Computed values

## In4AlP4Sb [R3m]
r²SCAN results
unit-cell parameter a: 4.196 Å
lattice parameter c: 51.77 Å
mass density: 4.618 g/cm³
average distance from each atom to its closest neighbor: 2.529 Å
shortest P–X distance (X in the first shell): 2.358 Å
longest P–neighbour distance in the first coordination sphere: 2.566 Å

## orthorhombic LaYCo [Immm]
PBEsol results
unit-cell parameter a: 3.605 Å
lattice constant b: 6.950 Å
lattice parameter c: 11.78 Å
mass density: 6.453 g/cm³
average distance from each atom to its closest neighbor: 2.656 Å

## orthorhombic BaPdAgBiSb [Pma2], external pressure of 6 GPa
r²SCAN results
unit-cell parameter a: 6.705 Å
lattice constant b: 10.98 Å
lattice parameter c: 6.722 Å
mass density: 9.159 g/cm³
average distance from each atom to its closest neighbor: 2.859 Å
shortest Pd–X distance (X in the first shell): 2.594 Å

## monoclinic Co₃PtNi₂ [P2/m], uniaxially strained by +2.25% along [010]
PBEsol results
unit-cell parameter a: 4.340 Å
lattice constant b: 2.601 Å
lattice parameter c: 6.098 Å
mass density: 11.80 g/cm³
average distance from each atom to its closest neighbor: 2.446 Å
shortest Co–X distance (X in the first shell): 2.398 Å

## monoclinic Cs₂InSb [P2₁/m], uniaxially strained by +0.5% along [010]
HSE06 results
unit-cell parameter a: 7.897 Å
lattice constant b: 4.688 Å
lattice parameter c: 11.38 Å
mass density: 4.160 g/cm³
average distance from each atom to its closest neighbor: 3.431 Å
shortest In–X distance (X in the first shell): 2.936 Å

## Bi2Ge3O9 [P63/m]
r²SCAN+D3(BJ) results
unit-cell parameter a: 6.957 Å
lattice parameter c: 9.853 Å
mass density: 6.272 g/cm³
average distance from each atom to its closest neighbor: 1.800 Å
shortest O–X distance (X in the first shell): 1.735 Å
longest O–neighbour distance in the first coordination sphere: 1.780 Å
lab value: a = 7.006, c = 9.786 Å (diffraction)

## Fe3Al [Fm-3m], +2% biaxial strain in the (111) plane
PBEsol results
unit-cell parameter a: 5.722 Å
mass density: 6.898 g/cm³
average distance from each atom to its closest neighbor: 2.429 Å
shortest Al–X distance (X in the first shell): 2.437 Å
longest Al–neighbour distance in the first coordination sphere: 2.491 Å
lattice strain perpendicular to the (111) planes: -0.812 %
lab value: unstrained Fe3Al (DO_3, Fm-3m): density 6750 kg/m³, or 6.75 g/cm³; unstrained Fe3Al (Fm-3m): a = 5.791 Å

## Cu2ZnSiTe4 [Fmm2]
r²SCAN results
unit-cell parameter a: 8.456 Å
lattice constant b: 8.459 Å
lattice parameter c: 11.90 Å
mass density: 5.706 g/cm³
average distance from each atom to its closest neighbor: 2.570 Å
lab value: Cu2ZnSiTe4 (stannite, I-42m): density 5.77 g/cm³ (300 K, X-ray)

## monoclinic AgMnTe₂ [Cm]
r²SCAN results
unit-cell parameter a: 7.118 Å
lattice constant b: 4.231 Å
lattice parameter c: 7.482 Å
mass density: 6.405 g/cm³
average distance from each atom to its closest neighbor: 2.738 Å
lattice parameter β (conventional cell): 105.9 degrees

## LaSH [P-6m2], at 9 GPa
HSE06 results
unit-cell parameter a: 3.884 Å
lattice parameter c: 3.806 Å
mass density: 5.743 g/cm³
average distance from each atom to its closest neighbor: 2.475 Å
shortest H–X distance (X in the first shell): 2.242 Å
longest H–neighbour distance in the first coordination sphere: 2.242 Å

## orthorhombic Bi₂TeO₆ [Aea2], biaxially strained by -1.5% in the (001) plane
r²SCAN results
unit-cell parameter a: 5.304 Å
lattice constant b: 16.45 Å
lattice parameter c: 5.439 Å
mass density: 8.982 g/cm³
average distance from each atom to its closest neighbor: 2.047 Å
shortest O–X distance (X in the first shell): 1.864 Å

## monoclinic CrAs₂ [C2/m]
r²SCAN results
unit-cell parameter a: 8.841 Å
lattice constant b: 3.201 Å
lattice parameter c: 7.399 Å
mass density: 7.399 g/cm³
average distance from each atom to its closest neighbor: 2.462 Å
lattice parameter β (conventional cell): 120.1 degrees

## triclinic SeS [P1], external pressure of 3 GPa
HSE06+D3 results
unit-cell parameter a: 4.082 Å
lattice constant b: 4.148 Å
lattice parameter c: 9.280 Å
mass density: 3.991 g/cm³
average distance from each atom to its closest neighbor: 2.152 Å
shortest Se–X distance (X in the first shell): 2.208 Å
lab value: SeS (phase not stated) at ambient pressure: density 3.29 g/cm³

## USb2 [P4/nmm], +0.5% uniaxial strain along [110]
PBEsol results
unit-cell parameter a: 4.263 Å
lattice parameter c: 8.499 Å
mass density: 10.35 g/cm³
average distance from each atom to its closest neighbor: 3.047 Å
shortest U–X distance (X in the first shell): 3.068 Å
longest U–neighbour distance in the first coordination sphere: 3.210 Å
lab value: unstrained USb2 (P4/nmm): a = 4.272, c = 8.741 Å (X-ray powder diffraction); unstrained USb2 (tetragonal, P4/nmm): density 10.04 g/cm³

## RhAu3Cu4 [I4/mmm]
PBEsol results
remark: doubtful
unit-cell parameter a: 3.999 Å

## rhombohedral Pt₂NiSi₃ [R3m], biaxially strained by -2% in the (112̄0) plane
r²SCAN results
unit-cell parameter a: 3.749 Å
lattice parameter c: 21.90 Å
mass density: 9.733 g/cm³
average distance from each atom to its closest neighbor: 2.366 Å
shortest Pt–X distance (X in the first shell): 2.334 Å
longest Pt–neighbour distance in the first coordination sphere: 2.686 Å

## monoclinic K₃NaAg₂SbBi [Pm], Pm chemical order, 48% hetero-pairs
HSE06 results
unit-cell parameter a: 6.518 Å
lattice constant b: 6.191 Å
lattice parameter c: 6.855 Å
mass density: 4.217 g/cm³
average distance from each atom to its closest neighbor: 3.120 Å

## hexagonal SiP₂O₇ [P6₃/m], biaxially strained by -1% in the (0001) plane
PBEsol results
unit-cell parameter a: 4.692 Å
lattice parameter c: 12.09 Å
mass density: 2.912 g/cm³
average distance from each atom to its closest neighbor: 1.549 Å
shortest P–X distance (X in the first shell): 1.520 Å
longest P–neighbour distance in the first coordination sphere: 1.569 Å
lab value: unstrained SiP2O7 (AIII, monoclinic, P21/c): density 3.046 g/cm³ (single crystal, X-ray density, X-ray diffraction)

## tetragonal Au₃Cd [I4/mmm], uniaxially strained by -1% along [110]
r²SCAN results
unit-cell parameter a: 4.145 Å
lattice parameter c: 8.416 Å
mass density: 16.16 g/cm³
average distance from each atom to its closest neighbor: 2.914 Å
shortest Cd–X distance (X in the first shell): 2.914 Å
longest Cd–neighbour distance in the first coordination sphere: 2.953 Å

## MgAl2Se4 [I-4]
HSE06 results
unit-cell parameter a: 8.165 Å
lattice constant b: 10.73 Å
lattice parameter c: 5.773 Å
mass density: 3.659 g/cm³
average distance from each atom to its closest neighbor: 2.422 Å

## 1T-VTe2 [P-3m1], spins ferromagnetic
rev-vdW-DF2 results
unit-cell parameter a: 3.617 Å
lattice parameter c: 6.550 Å
mass density: 6.852 g/cm³
average distance from each atom to its closest neighbor: 2.694 Å
lab value: VTe2 (CdI2 type, P-3m1): a = 3.689, c = 6.405 Å

## triclinic C₆H₁₂N₂O₄ [P1̄], external pressure of 2 GPa
HSE06+D3 results
unit-cell parameter a: 4.864 Å
lattice constant b: 5.453 Å
lattice parameter c: 7.034 Å
mass density: 1.627 g/cm³
average distance from each atom to its closest neighbor: 1.113 Å
shortest N–X distance (X in the first shell): 1.028 Å
lab value: C6H12N2O4 (P-1): a = 5.068, b = 5.592, c = 7.247 Å (single crystal, 120 K, single-crystal X-ray diffraction, on the paper's own axes)

## 1:2 ordered perovskite Ba₃NiNb₂O₉, uniaxially strained by -0.75% along [112̄0]
r²SCAN results
unit-cell parameter a: 5.758 Å
lattice parameter c: 7.086 Å
mass density: 6.566 g/cm³
average distance from each atom to its closest neighbor: 2.156 Å
shortest Ba–X distance (X in the first shell): 2.858 Å
longest Ba–neighbour distance in the first coordination sphere: 2.903 Å
lab value: unstrained Ba3NiNb2O9 (P-3m1): a = 5.751 Å (powder); unstrained Ba3NiNb2O9 (1:2 ordered hexagonal perovskite, P-3m1): density 6.554 g/cm³ (theoretical density from lattice parameters)

## triclinic IBr₃ [P1̄]
HSE06+D3 results
unit-cell parameter a: 5.818 Å
lattice constant b: 6.413 Å
lattice parameter c: 8.886 Å
mass density: 3.947 g/cm³
average distance from each atom to its closest neighbor: 2.609 Å
shortest I–X distance (X in the first shell): 2.522 Å